Calculated properties

* tetragonal RbN3 in P4/mmm: DFT-LDA average volume per atom 17.7 A^3/atom
* zinc-blende BP in F-43m, -1% uniaxial strain along [111]: PET-OMAD-S (machine-learned potential) lattice thermal conductivity (κ_xx + κ_yy + κ_zz)/3 at room temperature 468.7 W/mK, in-plane (⊥ c) lattice thermal conductivity at room temperature 461.6 W/mK, c-axis component of the lattice thermal conductivity tensor at room temperature 482.8 W/mK, isotopically pure lattice thermal conductivity κ_pure at room temperature, averaged over x, y and z 520.8 W/mK; vs measured: unstrained BP (F-43m): thermal conductivity 350 W/(m K) (300 K), thermal conductivity 490 W/(m K)
* B1 RbCl, external pressure of 1 GPa: SCAN average volume per atom 33.9 A^3/atom; vs measured: RbCl (Fm-3m) at ambient pressure: volume 35.60 Å³/atom (diffraction)
* tetragonal LiBGeO4 in I-4, ε_biax = +1.6% in the (001) plane: DFT (PBEsol) average volume per atom 10.2 A^3/atom; vs measured: unstrained LiBGeO4 (I-4): volume 9.99 Å³/atom (diffraction)